## B2 NiMn (Pm-3m), +1.5% [111] uniaxial strain
MACE-MPA-0 (machine-learned potential) results
mean atomic volume: 12.7 A^3/atom
experiment: unstrained NiMn (Pm-3m): volume 13.23 Å³/atom (diffraction)

## stannite Cu2CdSiTe4 (I-42m)
r²SCAN results
mean atomic volume: 28.0 A^3/atom

## Au2InSn2Sb (P-4m2)
OFR2 results
mean atomic volume: 24.7 A^3/atom

## beryllium oxide (BeO) (I4/m), biaxially strained by +1.5% in the (001) plane
PET-MAD-S 1.6+D3(BJ) (machine-learned potential) results
mean atomic volume: 8.0 A^3/atom
experiment: unstrained BeO (P63mc): volume 6.90 Å³/atom (diffraction)

## BaLaNi2As2 (P-3m1)
HSE06 results
mean atomic volume: 22.1 A^3/atom

## Ni8Sn (I4/mmm)
HSE03 results
remark: doubtful: it relaxed to a cell whose proportions differ from the given one's by over 8%
mean atomic volume: 12.0 A^3/atom

## ZnNi (R-3m)
MS0 results
mean atomic volume: 12.2 A^3/atom
experiment: ZnNi (Pm-3m): volume 12.30 Å³/atom (diffraction)

## LaRu2Al2 (I4/mmm)
PBEsol results
mean atomic volume: 18.6 A^3/atom

## Mg2Cd3Se5 (Cm)
PBEsol results
mean atomic volume: 27.3 A^3/atom

## CrRe3Fe2Al2 (Fmmm)
HSE06 results
mean atomic volume: 12.9 A^3/atom

## Ba4Sr2Te5S (Cm)
PET-OMat-S (machine-learned potential) results
mean atomic volume: 40.4 A^3/atom

## HfVSi2O7 (C2)
r²SCAN results
mean atomic volume: 11.6 A^3/atom

## AgCuAl6 (P4/mmm)
r²SCAN results
mean atomic volume: 15.6 A^3/atom

## Zn3S2Te (I-4m2), -1.5% uniaxial strain along [001]
LDA results
mean atomic volume: 21.6 A^3/atom

## VNbWC3 (I4mm)
PBEsol results
mean atomic volume: 10.1 A^3/atom

## open-framework silicon (Si24) (Cmcm)
SCAN+rVV10 results
mean atomic volume: 21.4 A^3/atom
experiment: Si (Fd-3m): volume 20.02 Å³/atom (298 K, diffraction)

## Rb2ZnSnTe4 (I-42m)
r²SCAN results
mean atomic volume: 36.0 A^3/atom

## VWO2 (R-3m)
PBEsol results
mean atomic volume: 10.4 A^3/atom

## Cd4SnS5 (I4/mmm)
r2SCAN+SOC results
mean atomic volume: 21.1 A^3/atom

## CsO4Br (I41/amd)
PBEsol results
mean atomic volume: 20.1 A^3/atom
experiment: volume 20.42 Å³/atom (diffraction)

## Mg2Zn2S3Se (P3m1), +1% [11-20] uniaxial strain
r²SCAN results
mean atomic volume: 22.0 A^3/atom

## selenium (Se) (C2221)
HSE06+D3 results
mean atomic volume: 31.5 A^3/atom
experiment: Se (P21/c): volume 30.28 Å³/atom (diffraction)

## SrZn4S5 (C2/m)
PBEsol results
mean atomic volume: 18.1 A^3/atom

## TaNb2 (P4/mmm)
BEEF-vdW results
mean atomic volume: 18.2 A^3/atom

## Rb2CrBr4 (I4/mmm)
r²SCAN results
mean atomic volume: 34.0 A^3/atom

## RhPd5 (P4/mmm), biaxially strained by -2% in the (100) plane
rev-vdW-DF2 results
mean atomic volume: 14.5 A^3/atom

## Sc2Se2Te (Immm)
LAK results
mean atomic volume: 28.3 A^3/atom

## SrGeP2 (I-42d)
HSE06 results
mean atomic volume: 24.3 A^3/atom

## NbCo2 (Fd-3m)
HSE12s results
mean atomic volume: 12.4 A^3/atom
experiment: volume 12.95 Å³/atom (diffraction)

## YCuZn (C2/m)
vdW-DF2 results
mean atomic volume: 20.7 A^3/atom

## tetragonal Bi2Pd
r2SCAN-L results
mean atomic volume: 25.5 A^3/atom
experiment: volume 24.46 Å³/atom (diffraction)

## Sr2Ni2Ru2Si3Ge (C2), biaxially strained by +1.5% in the (001) plane
r²SCAN results
mean atomic volume: 18.2 A^3/atom